First-principles data

[DFT-PBEsol] α-AlO₂H: V/N = 7.3 A^3/atom; vs experiment: volume = 7.38 Å³/atom (diffraction)
[DD-r2SCANH with spin-orbit coupling] CsGeB3O7 (space group Pna21), on the r2SCAN structure: calculated bandgap energy = 9.24 eV; vs experiment: band gap = 5.76 eV
[hybrid DFT (HSE06)] YMnO3 (space group P63cm), on the r2SCAN+U structure: calculated minimum direct energy gap = 2.59 eV; vs experiment: optical gap = 1.35 eV (powder, absorption edge)
[r2SCAN0] m-ZrO₂: V/N = 11.6 A^3/atom; vs experiment: volume = 11.73 Å³/atom (298 K, diffraction)
[vdW-DF3-opt2] AlTi₂C MAX phase: V/N = 13.8 A^3/atom
[revPBE] half-Heusler BiPtLu: lattice constant a = 6.721 Å; vs experiment: a = 6.586 Å (295 K, powder X-ray diffraction refinement)
[RPBE] tetragonal ZrSiS (space group P4/nmm): lattice constant a = 3.573 Å, lattice parameter c = 8.215 Å; vs experiment: a = 3.55 Å (tetragonal)
[RPBE] calcite (CaCO₃): V/N = 13.3 A^3/atom; vs experiment: volume = 12.27 Å³/atom (diffraction)